{"compound": "ordered Mo0.5W0.5S2", "space_group": "P-3m1, no. 164", "method": "PBE+D3(BJ)", "a [Å]": 3.151, "cell parameter along the c axis [Å]": 24.20}
{"compound": "caesium dichloroiodide", "space_group": "R-3m, no. 166", "system": "(11-20) face, 9.0 Å thick", "method": "HSE06@PBE", "electron affinity χ [eV]": 3.23}
{"compound": "Al2Co", "space_group": "P-3m1, no. 164", "method": "PET-OMat-S (machine-learned potential)", "V/N [Å³/atom]": 13.6}
{"compound": "rutile-type silicon dioxide", "system": "(100) face, 4.2 Å thick", "method": "PBE0@PBE", "theoretical band gap Eg [eV]": 7.27, "experiment": "bulk SiO2 (P42/mnm): optical gap 8.75 eV (single crystal, 290 K, optical absorption threshold)"}
{"compound": "Al2TaNbO8", "space_group": "Cm", "method": "MACE-MPA-0 (machine-learned potential)", "K0 [GPa]": 167}
{"compound": "HfO2", "space_group": "Pca21", "system": "neutral Hf vacancy, 24-atom cell, O-rich", "method": "DFT (PBE)", "energy of formation [eV]": 5.49}
{"compound": "B1 magnesia", "system": "(001) face, 10.6 Å thick", "method": "SCAN", "ionisation energy [eV]": 5.47, "experiment": "MgO (Fm-3m): ionisation energy 6.7 eV (MIES)"}
{"compound": "ZrNbN2", "space_group": "P-6m2, no. 187", "method": "DFT-LDA", "near-Fermi-level density of states (DOS, window half-width ≈ 0.4 eV) [states/eV per atom]": 0.387}